33R-CSi (space group R3m), +1.6% uniaxial strain along [0001]; PBEsol; mean atomic volume 10 Å^3/atom; vs experiment: unstrained CSi (P3m1): volume 10.34 Å³/atom (diffraction)
ordered TiSi0.5Ge0.5 (space group P-6m2), -0.8% biaxial strain in the (0001) plane; optB88-vdW (remark: without LO-TO splitting); highest-frequency Γ mode without LO–TO splitting 387 cm-1
Cr2O6RbY (space group P4/mmm), no spin; r2SCAN; calculated band-gap energy 0.0 eV
TaWS2Se2 (space group Pm); PBE; electronic density of states near the Fermi level (within about 0.4 eV) 0.346 states/eV per atom